Crystal, Symmetry, Case, Functional, Remark, Result, lab value
Cu₂CdBaP₂, P3̄m1, -, SevenNet-0 (machine-learned potential), -, single-crystal elastic constant C11 120.0 GPa; single-crystal elastic constant C12 72.29 GPa; single-crystal elastic constant C13 56.86 GPa; single-crystal elastic constant C33 81.31 GPa; single-crystal elastic constant C44 8.16 GPa, -
cubic double perovskite TaAlSr₂O₆, -, (110) in-plane biaxial strain of +1%, r²SCAN0, -, strong-absorption edge at α = 10 × 10⁴ cm⁻¹ 6.846 eV; power reflection coefficient at 589 nm 9.975 %; refractive index n (λ = 589 nm) 1.923; extinction coefficient κ (λ = 589 nm) 0.000; refractive index n (λ = 193 nm) 2.427; extinction coefficient κ (λ = 193 nm) 0.021, -
SbBTe, R3̄m, -, r²SCAN+rVV10, -, DOS within ~0.2 eV of E_F 0.390 states/eV per atom, -
AlAgCu₄, C2/m, -, GGA-PBEsol, -, DOS within ~0.2 eV of E_F 0.299 states/eV per atom; arithmetic mean of the Voigt and Reuss shear moduli 41.45 GPa; Hill-averaged Young's modulus 113.7 GPa; Hill-averaged Poisson ratio 0.371; polycrystalline P-wave velocity 4.891 km s⁻¹; transverse sound velocity v_t of the polycrystalline aggregate 2.213 km s⁻¹, -
MoW₃O₁₂, Pmmm, (010) in-plane biaxial strain of +0.8%, r²SCAN+rVV10, doubtful, reciprocal of the direction-averaged inverse hole effective mass 1.719 m_0, -
YbBO₃, R3̄c, -, r²SCAN, -, volume per atom 11 Å³/atom, YbBO3 (P63/mcm): volume 10.53 Å³/atom (diffraction)
Pd₃Fe, Pmmn, AFM ↑↑↓↓, SOGGA, -, net magnetization 0.0 μB/atom, Pd3Fe (Pm-3m): saturation moment per atom 1.09 μB (experimental moment per formula unit)
RbCs₃Se₂, I4̄2d, -, SevenNet-0+D3(BJ) (machine-learned potential), -, volume per atom 48 Å³/atom, -
ZnInAgSiTe₄, I4̄, -, HSE, -, calculated electronic band gap 0.7 eV, -
PtZrS₄, P2/m, +0.5% [001] uniaxial strain, TASK, -, electron effective mass m* 0.49 m_0, -
BiTi, P6₃/mmc, input structure in space group P63/mmc, LDA, -, calculated electronic band gap 0.0 eV, -
Na₂BrI, R3̄m, "P2/m ordered phase, 50% dissimilar pairs", LDA, doubtful: it includes the strain energy of another functional's geometry, E − E(R3̄m ordering) 0.012 meV atom⁻¹, -
FeMn₃Nb₄, Pmmm, (010) in-plane biaxial strain of -1.6%, r²SCAN, -, DOS within ~0.2 eV of E_F 0.519 states/eV per atom; spin polarization P close to the Fermi level 41.37 %; largest local spin magnetic moment μ_spin 1.628 μB, -
Ba2InO3Br, P4/nmm, -, GGA-PBEsol, -, bulk modulus 61 GPa, -
Mo4Rh8Co3Ni, Cm, +1% biaxial strain in the (010) plane, GGA-PBEsol, -, longest Mo–neighbour distance in the first coordination sphere 2.778 Å; relative change in the (010) interplanar spacing -0.715 %, -
GaLiC₄N₄, P4̄3m, -, AM05, doubtful, reciprocal of the direction-averaged inverse hole effective mass 3.465 m_0, -